First-principles data

1. tetragonal Pt3YP [P4mm], -3% biaxial strain in the (001) plane, other dimensions held: DFT (r2SCAN) ⟨d_NN⟩ 2.394 Å, shortest bond length from Pt to its first coordination sphere 2.210 Å, longest center-to-vertex distance in the Pt coordination polyhedron 2.334 Å
2. monoclinic Ga3BN2P2 [Pm]: DFT (PBEsol) (remark: without LO-TO splitting) highest optical phonon frequency at Γ 842 1/cm
3. trigonal TiLi2N2 [P-3m1], on the lattice of Li2HfN2: DD-RSH-CAM theoretical energy band gap 2.17 eV
4. tetragonal Al2CS [P-4m2]: TASK hole effective mass (harmonic mean over directions) 0.540 m0
5. orthorhombic LuSi [Cmcm], on the lattice of ScSi: DFT (r2SCAN) bulk resistivity at room temperature 15.6 μΩ cm; vs lab value: unstrained LuSi (Cmcm): resistivity = 77 μΩ cm (298 K)
6. Fe2Ni3Pd [P4/mmm]: rev-vdW-DF2 theoretical energy band gap 0.00 eV
7. InGaN2 [Cm]: hybrid DFT (HSE06) theoretical energy band gap 1.56 eV; vs lab value: In0.5Ga0.5N (alloy, wurtzite, P63mc): band gap = 1.75 eV (film, 295 K, optical absorption)
8. TaVN [P31m]: PBEsol+SOC density of states within about 0.2 eV of the Fermi energy 0.433 states/eV per atom